Simulation summary

Within r2SCAN, Ba4SbTe2I in I4/mmm, #139 is found to have a lowest zone-center optical phonon frequency (negative if imaginary) of 40.29 cm-1.
Within PBEsol, Al3BP3As in Pmm2, #25 (+1.5% isotropic strain within the (001) plane) (remark: doubtful) is found to have a ⟨ε_∞⟩ of 9.853 and a direction-averaged n(0) of 3.139.
Within PET-OMat-S (machine-learned potential), TiAu2Cd in Fm-3m is found to have a bulk modulus B_0 of 121 GPa.
Within r2SCAN, AuSnSb in P3m1, #156 is found to have a volume per atom of 24.9 Å³ per atom.
scheelite ScVO4 (ε_biax = +1.5% in the (001) plane, all other strains zero) was studied in PBEsol, where its lowest zone-center optical phonon frequency (negative if imaginary) equals 171.1 cm-1, its ⟨ε_∞⟩ equals 6.098, its direction-averaged n(0) equals 2.470 and its Δn (n_e − n_o) equals -0.174.
Ba3Ti2S7 in I4/mmm, #139 (at 1 gigapascals) was studied in HISS, where its volume per atom equals 23.5 Å³ per atom.
Within PET-MAD-S 1.6 (machine-learned potential), PbGeSi8 in R3m, #160 (remark: metallic, and in good metals electrons carry most of the heat; the lattice part leaves out scattering by electrons, so may be too high) is found to have a lowest zone-center optical phonon frequency (negative if imaginary) of 42.70 cm-1, an average κ_L at 300 K of 28.80 W/m-K, a κ_ph(300 K) perpendicular to the c axis of 39.47 W/m-K, a lattice thermal conductivity in the c direction at 300 K of 7.484 W/m-K and a lattice thermal conductivity (κ_xx + κ_yy + κ_zz)/3 at 300 K with one isotope per element of 31.24 W/m-K.
Within r2SCAN, antiperovskite Sr3SnO in Pm-3m (-1.6% uniaxial strain along [001]) is found to have a volume per atom of 27.0 Å³ per atom.
Within PET-OMat-S (machine-learned potential), TiPd5Sb in P4/mmm is found to have an elastic stiffness constant C44 of 69.75 GPa, a Poisson's ratio (Voigt–Reuss–Hill average) of 0.330, a polycrystalline longitudinal elastic wave velocity v_l of 4.652 km s⁻¹, a transverse wave speed c_T in a polycrystalline solid of 2.343 km s⁻¹ and an elastic Debye temperature θ_D of 304.0 K.
Hf2ZrTiO8 in I-42m was studied in HSE06, where its crystal density equals 7.919 g cm⁻³, its mean nearest-neighbour distance equals 1.971 Å, its a-axis lattice constant equals 5.014 Å, its c-axis lattice parameter equals 10.41 Å and its average distance from the Ti site to its 4 nearest neighbors equals 1.842 Å.
NaSr2TlCl6 in R3, #146 was studied in PET-OMAD-S (machine-learned potential), where its Hill shear modulus equals 6.63 GPa, its Young's modulus E in the Hill approximation equals 18.12 GPa, its elastic stiffness constant C11 equals 32.89 GPa, its elastic stiffness constant C12 equals 20.94 GPa, its elastic stiffness constant C13 equals 18.96 GPa and its elastic stiffness constant C33 equals 25.10 GPa.
Within PBEsol, IrW3O8 in Immm, #71 is found to have an elastic Debye temperature θ_D of 458.7 K.
Within HSE06, GdScCu2O2Te2 in P4mm, #99 is found to have a volume per atom of 18.0 Å³ per atom.
ZrTi3Si4 in Cm, #8 (uniaxial strain ∥ [100]: -1%) was studied in SG4, where its volume per atom equals 15.2 Å³ per atom.
Within r2SCAN, BaSrMo2O8 in Pm, #6 (-1.6% isotropic strain within the (100) plane) is found to have an elastic strain energy of 1.217 meV atom⁻¹ and an average in-plane normal stress (+ tensile, − compressive) of -0.721 GPa.
CaZn4Se5 in I-4m2, #119 was studied in r²SCAN+rVV10, where its formation energy from the elements equals -1.02 eV/atom.
Within r2SCAN, CrFe4Cu in F-43m, #216 is found to have a lowest zone-center optical phonon frequency (negative if imaginary) of 27.54 cm-1.
SrCaO2 in R-3m, #166 was studied in mTASK, where its orientationally averaged effective hole mass (harmonic average) equals 0.990 m_e.
Within LDA, KAg2Cl3 in Immm, #71 is found to have an electron band mass of 0.33 m_e.
Within PBEsol, MgLa2Y in P4/mmm, #123 is found to have an a-axis lattice constant of 5.739 Å, a c-axis lattice parameter of 3.804 Å, a crystal density of 5.183 g cm⁻³ and a mean nearest-neighbour distance of 3.442 Å.
W3Ti in Pmm2, #25 was studied in r2SCAN, where its volume per atom equals 16.1 Å³ per atom.
Within AFQMC, wurtzite ZnTe is found to have an atomization energy per atom of 2.477 eV/atom. In the lab, ZnTe (F-43m) shows a cohesive energy of 2.28 eV per atom (heats of formation).
Within r2SCAN, Hg5MgS4Te2 in P3m1, #156 is found to have a volume per atom of 28.4 Å³ per atom.
Within LDA, Hg2WMoN4 in P-6m2, #187 is found to have an average DOS within approximately ±0.2 eV of the Fermi level of 0.402 states/eV per atom.
Within SevenNet-l3i5 (machine-learned potential), Ga2Al5P4Sb3 in R3m, #160 is found to have a Hill shear modulus of 29.82 GPa, a Young's modulus E in the Hill approximation of 77.13 GPa, an elastic stiffness constant C11 of 104.5 GPa, an elastic stiffness constant C12 of 40.36 GPa, an elastic stiffness constant C13 of 39.14 GPa and an elastic stiffness constant C33 of 113.2 GPa.
VAu5 in P4/mmm was studied in PBEsol (remark: not the ground state; doubtful), where its average DOS within approximately ±0.2 eV of the Fermi level equals 0.644 states/eV per atom, its Hill shear modulus equals 34.61 GPa, its Young's modulus E in the Hill approximation equals 97.59 GPa, its elastic stiffness constant C11 equals 227.0 GPa, its elastic stiffness constant C12 equals 147.8 GPa and its elastic stiffness constant C13 equals 166.0 GPa.
D022 VNi3 in I4/mmm was studied in PBEsol, where its volume per atom equals 10.8 Å³ per atom. Experiment gives it a volume of 11.14 Å³/atom (diffraction).
Within MACE-MPA-0 (machine-learned potential), BaRhO2 in Cmcm, #63 (remark: without LO-TO splitting) is found to have a highest Γ-point phonon frequency of 501 cm-1.
Within r2SCAN, stishovite (SiO2) in P42/mnm, #136 is found to have an a-axis lattice constant of 4.183 Å, a c-axis lattice parameter of 2.673 Å, a crystal density of 4.266 g cm⁻³, a mean nearest-neighbour distance of 1.762 Å, a smallest first-neighbour distance of oxygen of 1.762 Å and a largest O–ligand distance in the first coordination shell of 1.810 Å. When it is measured, a = 4.179, c = 2.665 Å (powder) and the density is 4.29 g/cm³ (stishovite (rutile structure), 298 K).
PbHgS2 in P3m1, #156 (in the CdHgS2 lattice) was studied in HSE06, where its calculated minimum direct band gap equals 1.409 eV.
Within r2SCAN, ZrRhPdPt in Pmmm, #47 is found to have a formation energy from the elements of -0.92 eV/atom.
LaAgOSe in P4/nmm, #129 (uniaxial strain ∥ [001]: -2%) was studied in r²SCAN+D3(BJ)-ATM (remark: without LO-TO splitting), where its highest Γ-point phonon frequency equals 436 cm-1.